First-principles data

| formula | symmetry | system | observed | theory | result |
|---|---|---|---|---|---|
| W<sub>2</sub>Se<sub>3</sub>Te | P3m1 | neutral selenium on the tungsten site (SeW) (next to 6 Se), 24-site supercell, all Δμ = 0 relative to the elemental phases | - | PBE+D3(BJ) | formation energy 4.40 eV |
| MoSSe | Cm | arsenic substitutional on sulfur (AsS) (site 4 of 4), 1 of 8 replaced | MoSSe (P3m1): optical gap = 1.68 eV (film, 1 layer, photoluminescence) | DFT-r2SCAN | calculated widest gap near the Fermi level 0.522 eV; calculated gap between filled and empty levels 0.000 eV |